Simulation summary

Formula & Symmetry & System & Functional & Remark & Result & lab value \\
\hline
NaGaGe2O6 pyroxene & - & (110) face & DFT-r2SCAN & - & surface energy σ 0.73 J/m² & - \\
InAl2N3 & Cm, monoclinic & (101) face & r2SCAN+rVV10 & from the mean of two faces 1.4 eV apart & ionization potential (semilocal DFT) 5.47 eV; electron affinity (semilocal DFT) 3.35 eV & - \\
LiSc3O4 & Pm-3m, cubic & - & r2SCAN+rVV10 & - & net magnetization 0.00 μ_B/atom & - \\
LuIn2 & Cmmm, orthorhombic & - & DFT-r2SCAN & - & volume per atom 24.2 Å^3/atom & - \\
Y3MgO & Pm-3m, cubic & - & DFT-r2SCAN & - & E_f -1.31 eV/atom & - \\
SrMnSbF & P4/nmm, tetragonal & elements: metals & DFT-r2SCAN & - & lowest antisite pair formation energy 5.10 eV & - \\
TaVO4 & I41md, tetragonal & - & DFT-r2SCAN & - & density ρ 7.42 g/cm³; formation energy ΔE_cp relative to the most competing phases -35 meV/atom; E_coh 6.94 eV/atom & - \\
rhombohedral cadmium metastannate & - & - & G0W0 from r2SCAN, before the exciton & - & calculated E_g (G0W0, no excitonic correction) 3.08 eV & - \\
CaYO(BO3) & Pnma, orthorhombic & - & DFT-r2SCAN & - & calculated band gap E_g 4.95 eV & - \\
hexagonal caesium cadmium bromide & - & - & DFT-HSE06 & - & calculated band gap E_g 4.12 eV & optical gap = 4.1 eV (experimental value quoted from earlier work) \\
Fe3Pd13 & Im-3m, cubic & - & DFT-r2SCAN & - & density ρ 11.08 g/cm³; formation energy ΔE_cp relative to the most competing phases 17 meV/atom; E_coh 4.33 eV/atom; density of states at the Fermi energy 0.80 per eV per atom & - \\
YInSe3 & R3m, rhombohedral & - & r2SCAN+rVV10 & - & density ρ 5.12 g/cm³; formation energy ΔE_cp relative to the most competing phases 26 meV/atom; E_coh 4.43 eV/atom & - \\
KRuO4 & I41/a & (112) surface & DFT-r2SCAN & - & surface energy σ 0.21 J/m² & - \\
VCuAl2 & P4/mmm, tetragonal & - & DFT-r2SCAN & - & volume per atom 13.5 Å^3/atom & - \\
Zr5Ge3 & P63/mcm, hexagonal & - & r2SCAN+rVV10 & - & incompressibility 131 GPa & - \\
Zn3P2S8 & P-4n2 & (110) surface & DFT-r2SCAN & may be polar & surface energy σ 0.43 J/m² & - \\
Mg3WN4 & Pmn21, orthorhombic & - & DFT-HSE06 & - & net magnetization 0.00 μ_B/atom & - \\
Sb4S3 & R-3m, rhombohedral & - & r2SCAN+rVV10 & - & shear modulus μ 20 GPa; tensile modulus 51 GPa & - \\
wurtzite CdTe & P63mc & - & DFT-r2SCAN & - & density ρ 5.66 g/cm³; formation energy ΔE_cp relative to the most competing phases -333 meV/atom; E_coh 2.24 eV/atom & density = 5.9 g/cm³ (wurtzite, 300 K); CdTe (ZnS type, F-43m): cohesive energy = 2.15 eV per atom (atomization enthalpy at 298 K, thermochemical cycle) \\
Sc16H & P3m1, trigonal & non-spin-polarized & DFT-r2SCAN & - & density ρ 2.99 g/cm³; E_coh 3.96 eV/atom; density of states at the Fermi energy 1.802 per eV per atom & - \\
Ba4Nb2O9 & P63/m, hexagonal & - & DFT-r2SCAN & - & volume per atom 17.7 Å^3/atom & - \\
DyRh3Si2 & P6/mmm & neutral Rh vacancy & DFT-r2SCAN & 4f moments left out & total magnetic moment difference (cell with one vacancy minus perfect cell) 0.00 μB & - \\
ordered In1.5Ga0.5O3 & Ia-3, cubic & - & DD-RSH-CAM with spin-orbit coupling & - & calculated energy by which the lowest direct gap exceeds the band gap with the DD-RSH-CAM functional 0.08 eV & - \\
BaCN2 & R-3c & - & DFT-HSE06 & - & E_f -0.77 eV/atom & BaCN2 (phase not stated): formation enthalpy = -63.8 kcal/mol (298 K) \\
Sc4V2O9 & P-3c1, trigonal & - & a learned potential, on slabs that it relaxed and DFT didn't & - & mean surface energy γ of the equilibrium morphology (slabs relaxed by ML force field, not by DFT) 1.62 J/m²; fractional contribution of the dominant facet family to the Wulff surface area, using MLFF-relaxed rather than DFT-relaxed slabs 54 %; flatness of the Wulff polyhedron based on surface slabs relaxed only with a machine-learned force field 1; elongation of the equilibrium crystal shape from slabs relaxed with a machine-learned potential rather than DFT 1; Wulff shape sphericity (MLIP-relaxed slabs, no DFT relaxation) 0.93 & - \\
Nb5B6 & Cmmm, orthorhombic & platinum dissolved at low concentration & DFT-r2SCAN & - & solution energy of Pt 1.42 eV; enthalpy of solution of Pt at saturation 2.10 eV; relaxation volume of the Pt solute -1.4 Å³ & - \\
Fe8Ni & C2/m & (100) surface & DFT-r2SCAN & - & surface energy σ 2.64 J/m² & - \\
half-Heusler LiMgBi & - & - & r2SCAN+rVV10 & - & density ρ 5.19 g/cm³; formation energy ΔE_cp relative to the most competing phases -78 meV/atom; E_coh 2.52 eV/atom & - \\
BaNi2(AsO4)2 & R-3 & - & r2SCAN+U, for its lowest face & - & E_surf 0.60 J/m²; E_vac − E_VBM for this surface 5.19 eV & - \\
CuCdGaS3 & C2221, orthorhombic & - & DFT-r2SCAN & - & net magnetization 0.00 μ_B/atom & - \\
Ba2ZnTeO6 & C2/m, monoclinic & - & DFT-r2SCAN & - & E_f -2.21 eV/atom & - \\
ZnHfO3 & R3c, rhombohedral & - & DFT-r2SCAN & - & density ρ 8.40 g/cm³; E_coh 6.15 eV/atom & - \\